formula & symmetry & case & method & remark & result & expt. \\
\hline
MoO$_{2}$ & - & (110)-cut slab, ca. 10 Å thick, outermost oxygen exchanged for selenium & HISS & - & DOS within ~0.2 eV of E$_{F}$ 0.343 states/eV per atom & - \\
Mg$_{4}$Pd$_{5}$Au & P4/mmm & (1 1 0) surface plane, thickness t = 9.1 Å & SG4 & doubtful & DOS within ~0.2 eV of E$_{F}$ 0.377 states/eV per atom & - \\
Ta$_{5}$W$_{4}$Ru & P4/mmm & (1 1 0) surface plane, thickness t = 9.0 Å & r²SCAN+SOC & - & DOS within ~0.2 eV of E$_{F}$ 0.759 states/eV per atom & - \\
Zr$_{3}$Fe$_{2}$Au & - & (101)-cut slab, thickness t ≈ 9 Å (ordered-cell indices), Mn substitution at the outermost Fe sites & PBEsol & - & DOS within ~0.2 eV of E$_{F}$ 1.067 states/eV per atom; spin polarisation near the Fermi level 0.24 %; maximum atom-resolved spin moment 3.534 μ_B & - \\
CrB-type ScSi & - & (1 0 0) surface plane, thickness t = 7.9 Å & r²SCAN+D3(BJ)-ATM & - & DOS within ~0.2 eV of E$_{F}$ 0.838 states/eV per atom & - \\
Pt$_{2}$PdSi$_{4}$ & R$\bar{3}$m & (10$\bar{1}$1) surface plane, thickness t = 9.9 Å & PBEsol & - & DOS within ~0.2 eV of E$_{F}$ 0.458 states/eV per atom & - \\
Hf$_{2}$Nb$_{3}$C$_{2}$N$_{3}$ & C2/m & (1 0 0) surface plane, thickness t = 13.8 Å & HSE06 & - & DOS within ~0.2 eV of E$_{F}$ 0.337 states/eV per atom & - \\
Ca$_{2}$AuGa & Amm2 & (0 1 0) surface plane, thickness t = 4.1 Å & r²SCAN+SOC & doubtful & DOS within ~0.2 eV of E$_{F}$ 0.603 states/eV per atom & - \\
Rh8Sn & I4/mmm & - & HSEsol & - & DOS within ~0.2 eV of E$_{F}$ 1.073 states/eV per atom & - \\
RuRh$_{4}$Al$_{5}$ & P4/mmm & (1 1 0) surface plane, thickness t = 6.3 Å & HSE06 & - & DOS within ~0.2 eV of E$_{F}$ 0.274 states/eV per atom & - \\
GdCu$_{2}$Si$_{2}$ & I4/mmm & - & PBEsol & - & DOS within ~0.2 eV of E$_{F}$ 0.260 states/eV per atom; spin polarisation near the Fermi level -5.54 %; maximum atom-resolved spin moment 6.794 μ_B & ordered moment 7.2 μB (for Gd, give or take 0.4, at 2 K) \\
Ag$_{8}$Al & I4/mmm & (1 0 0) surface plane, thickness t = 4.3 Å & r2SCAN & doubtful & DOS within ~0.2 eV of E$_{F}$ 0.220 states/eV per atom & - \\
RuWO$_{5}$ & Pmma & (1 1 0) surface plane, thickness t = 6.7 Å & r2SCAN & - & DOS within ~0.2 eV of E$_{F}$ 0.283 states/eV per atom & - \\
ScHf$_{2}$Zr$_{3}$N$_{6}$ & C2/m & (0 1 0) surface plane, thickness t = 14.4 Å & vdW-DF-cx & - & DOS within ~0.2 eV of E$_{F}$ 0.372 states/eV per atom & - \\
HfTiNbN3 & P3m1 & (11-20) surface, 4.6 Å film & PBEsol & - & DOS within ~0.2 eV of E$_{F}$ 0.598 states/eV per atom & - \\
Heusler PrAu₂In & - & - & LDA+U & doubtful: the cells may be in different spin or electronic states, so their differences needn't come from the stated change & DOS within ~0.2 eV of E$_{F}$ 1.991 states/eV per atom; spin polarisation near the Fermi level 79.07 %; maximum atom-resolved spin moment 2.022 μ_B & - \\
Ti2PBi & P63/mmc & (11-20) surface, 9.1 Å film & r²SCAN+SOC & - & DOS within ~0.2 eV of E$_{F}$ 0.562 states/eV per atom & - \\
Nb$_{2}$Co & I4/mcm & (1 0 1) surface plane, thickness t = 3.8 Å & r2SCAN & - & DOS within ~0.2 eV of E$_{F}$ 1.185 states/eV per atom & - \\
Fe$_{3}$Co$_{2}$Pt$_{4}$ & C2/m & (1 0 0) surface plane, thickness t = 7.9 Å & r2SCAN & - & DOS within ~0.2 eV of E$_{F}$ 0.569 states/eV per atom; spin polarisation near the Fermi level -43.42 %; maximum atom-resolved spin moment 3.272 μ_B & - \\
Ta3TiVC5 & I4mm & (110) surface, 8.7 Å film & r²SCAN+SOC & - & DOS within ~0.2 eV of E$_{F}$ 0.375 states/eV per atom & - \\
MnCu2Ga & Fm-3m & (110) surface, 4.1 Å film & PBEsol & - & DOS within ~0.2 eV of E$_{F}$ 0.531 states/eV per atom; spin polarisation near the Fermi level -16.13 %; maximum atom-resolved spin moment 3.902 μ_B & - \\
WIr3Co2 & C2/m & (110) surface, 10.1 Å film & HSE06 & - & DOS within ~0.2 eV of E$_{F}$ 0.415 states/eV per atom; spin polarisation near the Fermi level 5.81 %; maximum atom-resolved spin moment 2.489 μ_B & - \\
Ta$_{2}$VFe & Fm$\bar{3}$m & (1 1 0) surface plane, thickness t = 10.8 Å & HISS & - & DOS within ~0.2 eV of E$_{F}$ 0.578 states/eV per atom & - \\
Nb$_{8}$Ni & I4/mmm & (1 0 0) surface plane, thickness t = 9.6 Å & r2SCAN & - & DOS within ~0.2 eV of E$_{F}$ 1.120 states/eV per atom & - \\
Mg$_{4}$ZnSn$_{3}$ & P4/mmm & (1 1 0) surface plane, thickness t = 9.1 Å & PBEsol & doubtful & DOS within ~0.2 eV of E$_{F}$ 0.308 states/eV per atom & - \\
LaNb2O6 & C2/m & - & TM & - & DOS within ~0.2 eV of E$_{F}$ 0.100 states/eV per atom & - \\
YPo & Fm-3m & - & HSE06 & - & DOS within ~0.2 eV of E$_{F}$ 0.584 states/eV per atom; avg. Fermi velocity v$_{F}$ 7.953 10⁵ m/s & - \\
VMoTaO$_{6}$ & P$\bar{4}$2$_{1}$m & (0 0 1) surface plane, thickness t = 17.1 Å & r2SCAN & - & DOS within ~0.2 eV of E$_{F}$ 0.265 states/eV per atom & - \\
LaSb & P4/mmm & (110) surface, 11.7 Å film & PBEsol & doubtful & DOS within ~0.2 eV of E$_{F}$ 0.522 states/eV per atom & - \\
Au$_{2}$GeBi$_{2}$ & P$\bar{1}$ & - & PBEsol+D3(BJ) & - & DOS within ~0.2 eV of E$_{F}$ 0.413 states/eV per atom & - \\
La$_{4}$RhIn & C2/c & (0 0 1) surface plane, thickness t = 11.2 Å & PBEsol & - & DOS within ~0.2 eV of E$_{F}$ 1.180 states/eV per atom & - \\
Mg$_{4}$Au$_{3}$Cu & R$\bar{3}$m & (11$\bar{2}$0) surface plane, thickness t = 4.6 Å & r2SCAN & doubtful & DOS within ~0.2 eV of E$_{F}$ 0.403 states/eV per atom & - \\